C6H4BrNO2 (P21/c): theory against experiment

Volume. Measurements give 11.62 Å³/atom (120 K, diffraction) and 11.79 Å³/atom (150 K, diffraction). Calculations give 10.93 Å³/atom with r2SCAN+rVV10.